Computed values

r²SCAN run on monoclinic V₂As₄O₁₅ [P2₁] finished: B0 = 36 GPa
r2SCAN+rVV10 run on DySbTe3 [R3m] finished: B0 = 32 GPa
PBEsol run on tetragonal SrRu₂Sb₂ (strontium ruthenium antimonide) [I4/mmm] finished: B0 = 93 GPa
r²SCAN run on cubic intermetallic W₃Re [Fm3̄m] finished: B0 = 338 GPa
r²SCAN run on LiScTe2 [P-3m1] finished: B0 = 37 GPa
r²SCAN run on orthorhombic Ca₂YO₃ (calcium yttrium oxide) [Immm] finished: B0 = 132 GPa
r²SCAN run on cubic VGe (vanadium germanide) [P2₁3] finished: B0 = 168 GPa
r²SCAN run on L12 Fe₃Ge finished: B0 = 167 GPa
PBEsol run on monoclinic CaHf₁₅Si₁₆ (calcium hafnium silicide) [Cm] finished: B0 = 151 GPa
r²SCAN run on tetragonal intermetallic CaPt₄Ga₂ [P4₂/mnm] finished: B0 = 163 GPa
r²SCAN run on tetragonal intermetallic CaCu₄Ga₂ [I4/mmm] finished: B0 = 99 GPa
r²SCAN run on Y4Rh7As6 [Im-3m] finished: B0 = 148 GPa
r2SCAN+U run on Ni-diopside (CaNiSi₂O₆) finished: B0 = 125 GPa; vs experimental value: bulk modulus 124 GPa (single crystal, single-crystal X-ray P-V data to 7.76 GPa)
r2SCAN+rVV10 run on orthorhombic Sc₃SbTe₂ [Immm] finished: B0 = 69 GPa
PBEsol run on cubic intermetallic W₃Mo [Fm3̄m] finished: B0 = 314 GPa
r²SCAN run on tetragonal YbNi₄P₂ (ytterbium nickel phosphide) [P4₂/mnm] finished: B0 = 175 GPa